At the DFT-PBE level, P_N in rhombohedral ordered Ti0.5Zr0.5N (R-3m, no. 166) (on 1 of 14 sublattice sites) shows a substitution energy of 3.06 eV.
According to DFT-PBE, Pt2Mo-type Ni2V (Immm, no. 71) has a lattice constant a of 2.532 Å, a lattice constant b of 3.564 Å, a lattice constant c of 7.613 Å, a density of 8.136 g/cm³, a mean distance to the nearest neighbour of 2.524 Å and a shortest distance between two atoms of 2.521 Å. Experiment gives it a = 2.559, b = 3.549, c = 7.641 Å (diffraction, on the paper's own axes).
According to PET-OMAD-S (machine-learned potential), AlGa2N3 (P-3m1) has a volume of 9.0 Å³ per atom.
At the DFT-PBEsol level, Fe_Mn in tetragonal CoMnSrAs2 (I-4m2, no. 119) (on 1 of 5 sublattice sites) (remark: doubtful) shows a density of states within about 0.4 eV of the Fermi level of 0.698 states/eV per atom, a spin polarisation near the Fermi level of -16.53 %, a net spin moment of the cell of 3.022 μB and a largest spin moment on one atom of 1.371 μB.
According to PBE+D3(BJ), a sheet of Al2ZnP2I2 (remark: doubtful) has an electron affinity of 3.34 eV.
At the DFT-PBEsol level, a (1 1 0)-oriented surface of zinc-blende iron mononitride (F-43m, no. 216) (d_slab = 16.2 Å) (remark: doubtful) shows a surface energy of 1.67 J/m².
According to DFT-PBEsol, orthorhombic TiHfN (Cmmm, no. 65) has a lowest optical phonon at the zone centre (negative if imaginary) of 59.72 cm⁻¹.
According to DFT (LDA), F_O (5-fold site) in tetragonal Ti4O5 (I4/m, no. 87) (on 1 of 20 sublattice sites) has a density of states within about 0.4 eV of the Fermi level of 0.426 states/eV per atom.
According to DFT-PBEsol, B_C in rhombohedral ZnCaC2O6 (R-3, no. 148) (on 1 of 8 sublattice sites) has a substitution energy of -0.58 eV.
According to DFT-PBE, the (11-20) surface of MgGeN2 (P3m1) (9.7 Å film) has an ionization potential of 4.84 eV.
At the r²SCAN+D3(BJ)-ATM level, a neutral N vacancy (next to 3 Ge) in Ge5SiN8 (I-4) (28-atom cell, from the pure elements) (remark: doubtful: it includes the strain energy of another functional's geometry) shows a defect formation energy of 2.92 eV.
At the DFT-PBEsol level, Ta3NbO10 (Amm2) shows a lattice constant a of 7.143 Å, a lattice constant b of 7.135 Å and a lattice constant c of 9.468 Å.
According to DFT-r2SCAN, monoclinic TiHfGeSi3 (C2, no. 5) has a density of states within about 0.4 eV of the Fermi level of 0.317 states/eV per atom.
According to DFT-PBEsol, a (1 1 0)-oriented surface of cubic boron arsenide (F-43m, no. 216) (d_slab = 16.9 Å) has a surface energy of 1.70 J/m².
At the DFT-PBEsol level, a neutral O interstitial in CsBC7 (Amm2) (36-atom cell, from the pure elements) (remark: doubtful) shows a defect formation energy of 0.50 eV.
According to DFT-r2SCAN, a sheet of orthorhombic tungsten ditelluride (Pmn2_1, no. 31) (1 layer thick) has a work function of 4.49 eV. Experimentally, WTe2 (Pmn21) has a work function of 4.9 eV ((001) face, laser ARPES).
At the DFT-PBE level, Al_Sn in tetragonal SnGa (I-4m2, no. 119) (on 1 of 16 sublattice sites) shows a density of states within about 0.4 eV of the Fermi level of 0.534 states/eV per atom.
At the HSE03 level, a sheet of orthorhombic chromium sulfide bromide (Pmmn, no. 59) (2-layer-thick film) shows a largest spin moment on one atom of 3.097 μB.
At the DFT-PBEsol level, a (0 1 0)-oriented surface of orthorhombic Al4TaTi (Amm2, no. 38) (d_slab = 5.9 Å) shows a work function of 4.37 eV.
According to DFT-PBEsol, a (11-20)-oriented surface of trigonal TaCr3CN3 (P3m1, no. 156) (d_slab = 6.9 Å) (remark: doubtful) has a mean distance to the nearest neighbour of 1.918 Å, a distance between the film's outermost nuclei of 5.824 Å and a shortest distance between two atoms of 1.827 Å.
According to SevenNet-l3i5 (machine-learned potential), neutral Zn_Te (next to 6 Mn) in trigonal ZnMn2Te3 (P-3m1, no. 164) (24-atom simulation cell, with respect to the elemental phases) has a defect formation energy of 1.70 eV.
At the DFT-PBEsol level, neutral V_Sr in tetragonal Pd2SrAs2 (I4/mmm, no. 139) (supercell of 25 atoms) shows a density of states within about 0.4 eV of the Fermi level of 0.511 states/eV per atom.
At the SevenNet-l3i5 (machine-learned potential) level, orthorhombic scandium monosulfide (Immm, no. 71) shows a volume of 17.8 Å³ per atom. Experiment gives ScS (Fm-3m) a volume of 17.23 Å³/atom (diffraction).
At the DFT-PBE level, a (1 1 0)-oriented surface of zinc-blende aluminum phosphide (F-43m, no. 216) (d_slab = 9.7 Å) shows an ionization potential of 5.72 eV.